First-principles data

Compound	Space group	System	lab value	Functional	Result
monoclinic GeSi2O6	C2, #5	-	-	r²SCAN	atomic volume 12.9 Å³ per atom
trigonal NbMo3CN3	P3m1, #156	oxygen dopant on a nitrogen site (site 2 of 3), site fraction 1/12	-	GGA-PBEsol	D(E) averaged from about 0.4 eV below to about 0.4 eV above E_F 0.383 states/eV per atom
TiMo	Cmmm	(010) surface, 9.2 Å film	-	GGA-PBEsol	D(E) averaged from about 0.2 eV below to about 0.2 eV above E_F 1.031 states/eV per atom
monoclinic Nb2W5 (001) surface	C2/m, #12	film thickness 5.2 Å	-	GGA-PBE	workfunction 3.42 eV
trigonal WMoN2 (11-20) surface	P3m1, #156	film thickness 7.3 Å	-	GGA-PBEsol	D(E) averaged from about 0.2 eV below to about 0.2 eV above E_F 0.467 states/eV per atom
Al2SeS	-	antimony dopant on a selenium site in a sheet, site fraction 1/9	-	GGA-PBE	a-axis length 3.676 Å; geometric thickness (center to center of the outermost atoms) 5.433 Å; average nearest-neighbor distance at the 3-coordinate dopant site 2.714 Å; relative variation of the area per atom -0.157 %
tetragonal LuB2C2	P4/mbm, #127	-	-	DFT-LDA	E_form -0.46 eV atom⁻¹
molybdenum(VI) oxide-II	-	-	MoO3 (orthorhombic alpha-MoO3, Pnma): band gap = 3.2 eV	HSE06@PBE	theoretical electronic band gap 3.35 eV